First-principles data

Within OFR2, cubic As2Br3Cd4 (space group Pa-3, cubic) is found to have an enthalpy of formation of -0.55 eV atom⁻¹.

Within HSEsol, Cs2ZnGe3Te8 (space group P212121) is found to have an enthalpy of formation of -0.48 eV atom⁻¹.

Within DFT-PBEsol, hydrophilite (CaCl2) is found to have an enthalpy of formation of -2.46 eV atom⁻¹. In experiments on it, the formation enthalpy is -190 kcal/mol, or -2.746 eV/atom.

Within B3LYP, LuNiC2 (space group Amm2) is found to have an enthalpy of formation of -0.35 eV atom⁻¹.

Within vdW-DF-cx, cubic Co2GaV (space group Fm-3m, cubic) is found to have an enthalpy of formation of -0.32 eV atom⁻¹. Experiment gives Co2GaV (Fm-3m) a formation enthalpy of -113.6 kJ/mol (powder, 298 K, high-temperature direct synthesis calorimetry).

A15 IrNb3 was studied in HSE06+D3, where its enthalpy of formation equals -0.55 eV atom⁻¹.

Within B3LYP, monoclinic Ba2CuO6Te (space group C2/m, monoclinic) (remark: it relaxed far from the starting structure) is found to have an enthalpy of formation of -1.89 eV atom⁻¹.

rock-salt AsPr was studied in r2SCAN+D4, where its enthalpy of formation equals -1.78 eV atom⁻¹. Experiment gives AsPr (Fm-3m) a formation enthalpy of -73.4 kcal/mol (NaCl structure).